Calculated properties

Experiment gives GeZrO4 (I41/a) a volume of 10.41 Å³/atom (diffraction). Calculations on GeZrO<sub>4</sub> (P-4m2) with DFT-PBEsol yield a volume of 11 Å3/atom.
Calculations on AgInAsCl (P3m1) (+2% biaxial strain in the (0001) plane) with HSE06@PBE yield a calculated band gap E<sub>g</sub> of 0.9 eV.
Calculations on Pb5CdTe6 (C2/m) (+2% uniaxial strain along [100]) with DFT-PBEsol (remark: doubtful: the gap is so narrow that the bands may be inverted) yield a harmonic average of the effective mass of holes over crystal directions of 0.358 m0.
Calculations on AsP<sub>2</sub> (P2<sub>1</sub>/m) with PBE+D3(BJ) yield an average DOS within approximately ±0.2 eV of the Fermi level of 0.312 states/eV per atom.
In experiments on V4GeS8 (F-43m), the ordered moment is 0.5 μB (for V, neutron diffraction). With DFT-r2SCAN, we obtain for V4GeS8 (F-43m) an average DOS within approximately ±0.4 eV of the Fermi level of 0.317 states/eV per atom, a spin polarisation near the Fermi level of -61.19 % and a maximum atom-resolved spin moment of 1.068 μ_B.
With rev-vdW-DF2, we obtain for W4Ta (R-3m) a volume of 16 Å3/atom.
With rev-vdW-DF2, we obtain for Ga2BiBr (P-6m2) (on the lattice of Ga2BiI) a calculated band gap E<sub>g</sub> of 0.0 eV.
Calculations on W3ReS6Se2 (P3m1) with vdW-DF (remark: doubtful: it includes the strain energy of another functional's geometry) yield an E<sub>f</sub> of -0.6 eV per atom.
Calculations on AlScBN<sub>3</sub> (P3m1) with DFT-PBE yield a harmonic average of the effective mass of holes over crystal directions of 1.296 m0.
With DFT-HSE06, we obtain for a nanosheet of SnTiS<sub>4</sub> (biaxial in-plane strain ε = +1%) an E<sub>vac</sub> − E<sub>VBM</sub> of 7.1 eV.
In the lab, W (Im-3m) shows a volume of 15.85 Å³/atom (diffraction). With DFT-PBE, we obtain for W (Fm-3m) a volume of 16 Å3/atom.
Calculations on Al<sub>5</sub>GaP<sub>6</sub> (Cm) ([010] axis strained by -2.4%, remaining dimensions unchanged) with DFT (LDA) yield a harmonic average of the effective mass of holes over crystal directions of 0.310 m0.
With PET-OMat-S (machine-learned potential), we obtain for NiPtW<sub>2</sub> (Pmmm) a volume of 15 Å3/atom.
Calculations on TaPb<sub>2</sub>LaO<sub>6</sub> (C2/m) ((001) plane strained biaxially by -1.2%) with DFT-PBEsol yield a harmonic average of the effective mass of holes over crystal directions of 0.835 m0, an energy relative to the unstrained structure of 2.110 meV/atom and an average of the two in-plane principal stresses (tension taken as positive) of -1.769 GPa.
With optB88-vdW, we obtain for HfAlLuO<sub>5</sub> (Amm2) (pressurized to 4 GPa) a volume of 13 Å3/atom.
Calculations on ZrSSe (P3m1) with PBE+D3(BJ) yield a frequency of the lowest Γ-point optical mode (negative values denote imaginary frequencies) of 115.8 cm-1.